First-principles data

| crystal | symmetry | case | theory | remark | result | experiment |
|---|---|---|---|---|---|---|
| stishovite (SiO2) | P42/mnm | neutral O interstitial, under -3.6% of biaxial strain in the (001) plane, 24-atom cell, Si-rich | PET-OMat-S (machine-learned potential) | - | formation enthalpy 10.0 eV | - |
| FeNiF4 | Cmmm | - | DFT (PBEsol) | - | E_f -1.7 eV/atom | - |
| ordered Hf0.5Zr0.5O2 (010) surface | P2_1/m | 3.6 Å thick layer | PBE0@PBE | - | EA 1.6 eV | - |
| Mg3Zn2CdS3Se3 | P31m | - | SevenNet-0 (machine-learned potential) | - | shear modulus (VRH average) 19.02 GPa; VRH-averaged elastic modulus E 50.70 GPa; highest Gamma-point phonon wavenumber of the calculated cell 295.7 cm-1; mixing enthalpy with respect to P3m1 MgZnSSe and P3m1 MgCdSSe -2.384 meV per atom; Poisson's ratio νH in the Hill approximation 0.333; polycrystalline longitudinal sound velocity 4.533 km s⁻¹ | - |
| CdHgSSe | R3m | (11-20) surface, 8.5 Å film | r2SCAN meta-GGA | - | EA 4.5 eV | - |
| Li2Mg3As2S | P4/mmm | neutral Mg vacancy (6-fold site), 32-atom cell, from the pure elements | RPBE | doubtful: it includes the strain energy of another functional's geometry | formation enthalpy 2.3 eV | - |
| Ag3In | P-3m1 | neutral In antisite on the Ag site (In_Ag) (next to 12 Ag), 36-atom supercell | r2SCAN meta-GGA | - | average nearest-neighbor outward relaxation at the defect site 0.028 Å; largest displacement of a host atom 0.036 Å | - |
| TiVO4 | Cmmm | (100) surface, 9.7 Å film | DFT (PBEsol) | - | net magnetization 0.2 Bohr magnetons per atom | - |
| InAl2Sb3 | P1 | neutral Al-on-In antisite (site 2 of 2), 24-atom cell, from the pure elements | PET-OMAD-S (machine-learned potential) | - | formation enthalpy -0.1 eV | - |
| SiC (carborundum) | P3m1 | N-on-C substitution (N_C) (site 2 of 5), 1/20 substitution | DFT (PBEsol) | - | unit-cell edge length a 3.076 Å; c 12.56 Å; mean distance between the dopant and its 4 nearest neighbours 1.914 Å; relative change in mean atomic volume -0.586 % | - |
| Cr (elemental chromium) | - | (111) film, thickness ~7 Å, Mo replacing the outermost Cr atoms | DFT (PBEsol) | - | E_vac − EF 3.7 eV | - |
| Ga3TeSe2 | - | sheet | TPSS | doubtful: it includes the strain energy of another functional's geometry | ΔE_mix vs. isostructural 2D GaTe and 2D GaSe 8.531 meV per atom | - |
| Hg2ZnSTe2 | Imm2 | (010) surface, 4.4 Å film | PBE+D3 | - | EA 3.4 eV | - |
| Ga2PAs | C2/m | (001) surface, 6.7 Å film | DFT (PBEsol) | - | EA 4.4 eV | - |
| Sn2GeSi5C4 | Pm | - | DFT (PBEsol) | doubtful: the cell and its end members may not have kept one structure | mixing enthalpy with respect to Pm Ge3Si5C4 and Pm Sn3Si5C4 63.21 meV per atom | - |
| PtPdSi2 | Pmn2_1 | - | PET-MAD-S 1.6 (machine-learned potential) | - | E_f -0.6 eV/atom | - |
| TiMoN2 (10-10) surface | P-3m1 | 4.9 Å thick layer | DFT (PBEsol) | - | mean distance to the closest neighbouring atom 2.032 Å; geometric slab thickness excluding atomic radii 3.647 Å; separation of the closest pair of atoms 1.952 Å | - |
| AgSbSeTe (11-20) surface | P3m1 | 4.2 Å thick layer | HSE06@PBE | - | theoretical band gap 2.4 eV | - |
| AuCuSn2 | P-3m1 | (11-20) surface, 6.5 Å film | DFT (PBE) | - | surface energy per unit area 0.7 J m⁻² | - |
| TiPBr | P3m1 | sheet, layer count 5 | DFT-LDA | doubtful: the smearing may have much effect on the result | ionization potential 4.4 eV | - |
| SnSi5 (11-20) surface | P3m1 | H-capped slab of thickness 6.0 Å | HSE06@PBE | - | theoretical band gap 2.1 eV | - |
| TaWMo (010) surface | Fmm2 | 4.5 Å thick layer | DFT (PBE) | - | E_vac − EF 4.6 eV | - |
| h-ZrRuP | P-62m | - | r2SCAN meta-GGA | - | unit-cell edge length a 6.449 Å; c 3.805 Å | a = 6.459, c = 3.778 Å (powder X-ray diffraction) |
| BaSbCl | Cc | - | DFT (PBEsol) | - | theoretical band gap 0.0 eV | - |